Simulation summary

Calculations on NpNi2Si2 (I4/mmm) with DFT-PBEsol yield a lattice constant a of 3.869 Å and a lattice constant c of 9.613 Å. Experimentally, it has a = 3.935, c = 9.466 Å (ThCr2Si2 type).

Calculations on AuSe3SrY (No. 63) with DFT-r2SCAN yield a lattice constant a of 4.143 Å, a lattice constant b of 13.82 Å and a lattice constant c of 10.70 Å.

Calculations on Cu2FeSnS4 (P-42m) with DFT-PBEsol yield a lattice constant a of 5.379 Å and a lattice constant c of 5.275 Å. In experiments on it, a = 5.414, c = 5.414 Å (diffraction).

With DFT-r2SCAN, we obtain for Bi substituting for Te (next to 2 Ge, 3 In and 1 Sn) in In2SnGeTe4 (P2/m) (12.5% Bi) a lattice constant a of 7.591 Å, a lattice constant b of 4.377 Å, a lattice constant c of 7.593 Å, a mean distance from the doped site to its 6 nearest neighbours of 3.082 Å and a change in volume per atom of -0.111 %.

Calculations on a (100) film of Sc2Pt5Zn (about 8 Å thick (on the ordered crystal's own axes)) with DFT-PBEsol yield a lattice constant a of 3.999 Å, a lattice constant b of 11.04 Å, a mean distance to the nearest neighbour of 2.620 Å and a height between the outermost atoms of 7.612 Å.

With DFT-r2SCAN, we obtain for chromium at the platinum position in fluorite-type Al2Pt (No. 225) (on 1 of 8 sublattice sites) a lattice constant a of 5.937 Å, a mean distance from the doped site to its 8 nearest neighbours of 2.676 Å and a change in volume per atom of 1.649 %.

Calculations on sodium at the lithium position in Br4Cu2KLi (No. 23) (on 1 of 4 sublattice sites) with DFT-r2SCAN yield a lattice constant a of 6.891 Å, a lattice constant b of 7.867 Å, a lattice constant c of 8.368 Å, a mean distance from the doped site to its 4 nearest neighbours of 2.787 Å and a change in volume per atom of 1.828 %.

Calculations on Rh substituting for Sn in Cu2ZnSnS4 (I-42m) (1 in 5) with DFT-r2SCAN yield a lattice constant a of 5.382 Å, a lattice constant c of 10.77 Å, a mean distance from the doped site to its 4 nearest neighbours of 2.284 Å and a change in volume per atom of -1.591 %.

With DFT-r2SCAN, we obtain for As2HfS2Zr (No. 44) a lattice constant a of 3.626 Å, a lattice constant b of 5.096 Å, a lattice constant c of 12.43 Å, a density of 6.996 g/cm³, a mean distance to the nearest neighbour of 2.530 Å and a shortest distance between two atoms of 2.412 Å.

With DFT-PBEsol, we obtain for platinum at the palladium position in a sheet of PdSe4Sn (on 1 of 6 sublattice sites) a lattice constant a of 3.751 Å, a lattice constant b of 6.453 Å, a height between the outermost atoms of 3.035 Å, a mean distance from the doped site to its 6 nearest neighbours of 2.505 Å and a change in area per atom of 0.154 %.

With DFT-r2SCAN, we obtain for Ag2Ge4La3Rh2 (No. 71) a lattice constant a of 4.214 Å, a lattice constant b of 4.357 Å and a lattice constant c of 25.82 Å.

Calculations on iron at the copper position (site 2 of 5) in AlCu7Y2 (No. 115) (on 1 of 28 sublattice sites) with DFT-r2SCAN yield a lattice constant a of 3.808 Å, a lattice constant c of 10.99 Å, a mean distance from the doped site to its 8 nearest neighbours of 2.554 Å and a change in volume per atom of 0.114 %.

Calculations on Ti substituting for Nb in NbVSb4 (Cm) (1 in 6) with DFT-r2SCAN yield a lattice constant a of 10.15 Å, a lattice constant b of 3.644 Å, a lattice constant c of 8.241 Å, a mean distance from the doped site to its 9 nearest neighbours of 2.906 Å and a change in volume per atom of -0.170 %.

With DFT-r2SCAN, we obtain for zirconium at the gallium position in spinel Ga2O4Zn (on 1 of 8 sublattice sites) a lattice constant a of 8.462 Å, a mean distance from the doped site to its 6 nearest neighbours of 2.103 Å and a change in volume per atom of 4.897 %.

With DFT-r2SCAN, we obtain for AsCr3 (No. 223) a lattice constant a of 4.539 Å.

With r2SCAN+rVV10, we obtain for palladium at the rhodium position in BrRhTe (No. 156) (on 1 of 9 sublattice sites) a lattice constant a of 3.744 Å, a lattice constant c of 6.192 Å, a mean distance from the doped site to its 6 nearest neighbours of 2.685 Å and a change in volume per atom of -0.576 %.

Calculations on phosphorus at the arsenic position (next to 1 Ga and 3 In) in As3GaIn6Sb4 (No. 1) (on 1 of 6 sublattice sites) with DFT-r2SCAN yield a lattice constant a of 4.443 Å, a lattice constant b of 9.948 Å, a lattice constant c of 10.88 Å, a mean distance from the doped site to its 4 nearest neighbours of 2.564 Å and a change in volume per atom of -0.777 %.

Calculations on Cu4MgZr (No. 216) with DFT-r2SCAN yield a lattice constant a of 7.005 Å.

Calculations on chromium at the copper position in Cu3N (No. 221) (doped with 8.33% chromium) with DFT-r2SCAN yield a lattice constant a of 3.813 Å, a mean distance from the doped site to its 2 nearest neighbours of 2.016 Å and a change in volume per atom of 2.014 %.

With DFT-PBEsol, we obtain for tungsten at the platinum position (site 2 of 2) in FePt3 (No. 123) (on 1 of 24 sublattice sites) a lattice constant a of 3.858 Å, a lattice constant c of 3.843 Å, a mean distance from the doped site to its 12 nearest neighbours of 2.697 Å and a change in volume per atom of -0.130 %.

With DFT-r2SCAN, we obtain for CoIn5Yb (No. 123) a lattice constant a of 4.541 Å and a lattice constant c of 7.434 Å. Measurements on it find a = 4.559, c = 7.433 Å (diffraction).

With DFT-PBEsol, we obtain for Al3Ga5P8 (No. 25) a lattice constant a of 3.855 Å, a lattice constant b of 15.42 Å and a lattice constant c of 5.450 Å.

With DFT-r2SCAN, we obtain for Si substituting for Bi (next to 8 Bi and 4 Ca) in CaLaBi6 (P4/mmm) (1 in 24) a lattice constant a of 4.885 Å, a lattice constant c of 10.28 Å, a mean distance from the doped site to its 12 nearest neighbours of 3.381 Å and a change in volume per atom of -1.415 %.

Calculations on Hg substituting for Al (site 1 of 2) in InAl3P4 (P-4m2) (1 in 12) with DFT-r2SCAN yield a lattice constant a of 3.943 Å, a lattice constant c of 11.32 Å, a mean distance from the doped site to its 4 nearest neighbours of 2.536 Å and a change in volume per atom of 1.161 %.

With DFT-r2SCAN, we obtain for Sn substituting for In (site 1 of 3) in Ti6TaIn5 (Cmmm) (6.67% Sn) a lattice constant a of 4.292 Å, a lattice constant b of 13.08 Å, a lattice constant c of 8.004 Å, a mean distance from the doped site to its 12 nearest neighbours of 3.007 Å and a change in volume per atom of 0.114 %.

Calculations on Sc3FeIn3Ge2 (P31m) with DFT-r2SCAN yield a lattice constant a of 7.061 Å and a lattice constant c of 4.042 Å.

Calculations on copper at the palladium position in GaPd2RhSc4 (No. 166) (on 1 of 8 sublattice sites) with DFT-r2SCAN yield a lattice constant a of 4.645 Å, a lattice constant c of 22.80 Å, a mean distance from the doped site to its 14 nearest neighbours of 3.024 Å and a change in volume per atom of -0.353 %.

Calculations on antimony at the tantalum position (site 3 of 4) in MoSe10Ta4 (No. 8) (on 1 of 12 sublattice sites) with r2SCAN+D3(BJ) yield a lattice constant a of 5.994 Å, a lattice constant b of 3.434 Å, a lattice constant c of 32.30 Å and a change in volume per atom of 2.001 %.

With DFT-r2SCAN, we obtain for bismuth at the selenium position in Ag3NO3Se (No. 161) (on 1 of 4 sublattice sites) a lattice constant a of 8.504 Å, a lattice constant c of 11.60 Å, a mean distance from the doped site to its 4 nearest neighbours of 2.055 Å and a change in volume per atom of 1.391 %.

Calculations on Cl substituting for O (site 1 of 2) in Mg2ScNbO6 (R3) (1 in 24) with DFT-HSE06 yield a lattice constant a of 5.248 Å, a lattice constant c of 14.22 Å, a mean distance from the doped site to its 4 nearest neighbours of 2.393 Å and a change in volume per atom of 3.338 %.

With r2SCAN+D3(BJ), we obtain for As substituting for Se (site 1 of 2) in gamma-InSe (R3m) (1 in 14) a lattice constant a of 4.050 Å, a lattice constant c of 24.80 Å, a mean distance from the doped site to its 3 nearest neighbours of 2.595 Å and a change in volume per atom of -0.590 %.

Calculations on V3WMn4 (Pmmm) with DFT-r2SCAN yield a lattice constant a of 2.892 Å, a lattice constant b of 4.096 Å and a lattice constant c of 8.152 Å.